DFT results

1. C15 HfZn₂: rev-vdW-DF2 (remark: doubtful) DOS within ~0.4 eV of E_F 0.916 states/eV per atom
2. SnGeSiN₄ (Pm, #6): PBE+D3(BJ) calculated maximum gap around the Fermi energy 1.893 eV, calculated gap between the highest occupied and lowest unoccupied levels 1.893 eV
3. w-aluminium nitride: r2SCAN average volume per atom 10.4 A^3/atom [experiment: volume 10.43 Å³/atom (diffraction)]
4. Ir₃TeSe₅ (Cm, #8): r2SCAN DOS within ~0.4 eV of E_F 0.212 states/eV per atom, mixing energy relative to IrTe₂ and IrSe₂ in the C2/m structure -3.689 meV per atom
5. ordered Ge₀.₅Si₀.₅O₂ (Pc, #7), neutral oxygen vacancy (site 1 of 4), 24-atom cell, from the pure elements: MACE-MPA-0 (machine-learned potential) formation energy E_f 3.65 eV
6. Cu2CdTiS4 (I-42m), neutral Ti interstitial, 32-atom cell: PBEsol largest atomic shift in the host crystal 0.237 Å
7. BeCo (Pm3̄m, #221), (110)-oriented surface, 7.3 Å film: PBEsol (remark: doubtful: it includes the strain energy of another functional's geometry) surface energy γ 3.46 J/m²
8. α-Si3N4 (P31c), C substituting for N (site 4 of 4), 1 in 16: LDA a-axis lattice constant 7.774 Å, length of lattice vector c 5.611 Å, average nearest-neighbor distance at the 3-coordinate dopant site 1.803 Å, ΔV/V (per-atom volumes) 0.999 %
9. spinel cobalt(II,III) sulfide, phosphorus incorporated on the sulfur sublattice, 12.5% P: LDA DOS within ~0.4 eV of E_F 0.662 states/eV per atom
10. WSiC2 (R3m), Al substituting for Si, 1 in 7: r2SCAN energy of substitution -0.25 eV
11. Janus SnSSe (P3m1, #156): HSE06@PBE calculated direct gap E_g,dir 1.990 eV
12. InAl2As3 (Imm2), (010) surface, 12.4 Å film: PBEsol+D3(BJ) ionization potential (IP) 5.16 eV
13. Pb5S2Se3 (I4/mmm), (100) surface, 6.4 Å film: PBEsol mean NN distance 2.852 Å, z_max − z_min of the slab's atomic positions 4.254 Å, min. internuclear distance 2.636 Å
14. GeSnSSe (R3m), neutral Ge vacancy, 28-atom cell: HSE06 calculated gap between the highest occupied and lowest unoccupied levels 0.000 eV
15. CrTiHfN₃ (Imm2, #44), (010)-oriented surface, 4.3 Å film: PBEsol DOS within ~0.2 eV of E_F 0.417 states/eV per atom, spin polarization P close to the Fermi level 1.49 %, max. atomic spin moment m_s 2.424 μ_B
16. ordered PbSe₀.₃₇₅S₀.₁₂₅Te₀.₅ (I4/mmm, #139): PET-MAD-S 1.6 (machine-learned potential) (remark: doubtful: the cell and its end members may not have kept one structure) mixing energy relative to Pb₂SeTe and Pb₂STe in the P4/mmm structure -0.353 meV per atom